Calculated properties

With HSE, we obtain for CdZnSi2P4 (I-4) a calculated least direct gap of 2.12 eV, a calculated band gap with spin-orbit coupling of 2.11 eV, a density of 3.69 g/cm³ and an energy above competing phases of 11 meV/atom.
Calculations on CuNiSc4S8 (F-43m) with r²SCAN (remark: the magnetic order is undecided) yield a largest atomic moment of 1.47 μB, a magnetisation of 0.06 T, a size of the spin polarisation at Fermi level of 31 % and a lead of parallel spins over the best other order of 0.0 meV per magnetic atom.
Calculations on Te₇O₆F₃₀ (P-1) with HSE yield a calculated least direct gap of 4.78 eV.
Calculations on the (101) surface of Ba2ScGaSnO3 (P4/nmm) with r²SCAN yield a surface energy of 0.7 J/m2.
With r²SCAN, we obtain for the melilite-type ZnCa₂Ge₂O₇ (101) surface a surface energy of 0.8 J/m2.
With r²SCAN, we obtain for Nb₂LaC₃ (Immm) a density of 6.86 g/cm³, a cohesive energy of 7.10 eV/atom and a states at Fermi level of 0.314 per eV per atom.
Calculations on the VSeS (01-12) surface (R3m) with r²SCAN yield a surface energy of 0.2 J/m2.
With r²SCAN, we obtain for WTi₃Sc₄N₈ (Pmmn) a volume of 10 Å³/atom.
With r2SCAN, without spin-orbit coupling, averaged at 300 K, we obtain for alpha-ZnP₂ a mean hole mass of 0.61 mₑ. In experiments on ZnP2 (P21/c), the hole mass is 4.27 m_e (along a, exciton reflectivity and transmission spectra).
With r²SCAN, we obtain for ZnBaSi (P-6m2) a density of 4.78 g/cm³, an energy above competing phases of -28 meV/atom, a cohesive energy of 3.19 eV/atom and a states at Fermi level of 0.26 per eV per atom.
Calculations on corundum Ir₂O₃ with r²SCAN yield a calculated least direct gap of 1.46 eV.
Calculations on CaZn4Al10Te20 (I-4) with HSE yield a formation energy of -0.7 eV/atom.
With r²SCAN, we obtain for La8Sc3Al4HfO24 (P4/m) a bulk modulus of 189 GPa.
Calculations on CoScGe (I4/mmm) with r²SCAN (remark: the magnetic order is undecided) yield a largest atomic moment of 1.00 μB, a magnetisation of 0.18 T, a size of the spin polarisation at Fermi level of 6 % and a lead of parallel spins over the best other order of 1 meV per magnetic atom.
With G0W0 with spin-orbit coupling, we obtain for WY₆O₁₂ (R-3) a calculated band gap of 5.1 eV.
With r²SCAN, we obtain for Ga₈In₇Hf₂₄B₂₄ (P321) a density of 10.67 g/cm³, an energy above competing phases of 61 meV/atom and a states at Fermi level of 0.26 per eV per atom.
With r2SCAN+rVV10, we obtain for SnOs₂Sc₄Ba (Cmcm) a density of 7.18 g/cm³, an energy above competing phases of -11 meV/atom, a cohesive energy of 5.48 eV/atom and a states at Fermi level of 0.43 per eV per atom.
Calculations on Ga₂RhCo (P4/mmm) with r²SCAN yield a formation energy of -0.5 eV/atom.
With r2SCAN+rVV10, we obtain for a neutral Sb-site vacancy in Sc₃SbSe₆ (C2/m) (Sb-rich limit) a formation energy of 2.8 eV.
Calculations on minrecordite (CaZnC₂O₆) with r²SCAN yield a calculated band gap of 4.8 eV.
With HSE, we obtain for HfC₂N₄ (R-3) a calculated least direct gap of 4.39 eV.
Calculations on CaBaH₄ (Pnma) with HSE yield a calculated band gap of 2.4 eV.
Calculations on Y₂BaTe₄ (Pnma) with HSEsol yield a volume of 34 Å³/atom. When it is measured, the volume is 34.95 Å³/atom (diffraction).
With r2SCAN+rVV10, we obtain for Be3Ge2SiAs6 (Pna21) a volume of 19 Å³/atom.
Calculations on HgBe₄Ta₂Hf₁₀Si₈Te₄ (P2/m) with r2SCAN+rVV10 yield an elongation of the equilibrium shape of 1.02, a flatness of the equilibrium shape of 8.24, a share of the equilibrium shape on its main form of face of 81 %, a mean surface energy of the equilibrium shape of 0.43 J/m² and a sphericity of the equilibrium shape of 0.48.
With r²SCAN, we obtain for GaTlTe₂ (C2) a bulk modulus of 22 GPa.
With r²SCAN, we obtain for RhPtLiO₄ (Imma) a density of 7.72 g/cm³, an energy above competing phases of -3 meV/atom and a cohesive energy of 4.58 eV/atom.
With r²SCAN, we obtain for the (0001) surface of Au3Ti6N4 (P3m1) (remark: on the second side of (0001), O next to Au, H to Au and Ti) an energy of H2O's fragments side by side in r2SCAN of 0.41 eV.
Calculations on CuSr₂Li₃Si₂O₈ (P2) with r²SCAN yield a net magnetic moment of 0.0 μB/atom.
With r2SCAN+U+rVV10, we obtain for Fe(NO3)2 (P21/c) a formation energy of -0.7 eV/atom.
Calculations on W2ReGa (P4/nmm) with r²SCAN yield a formation energy of -0.1 eV/atom.
Calculations on the CuH₂S₂O₈ (10-2) surface (P2₁/c) with r2SCAN+U+rVV10 yield a surface energy of 0.3 J/m2.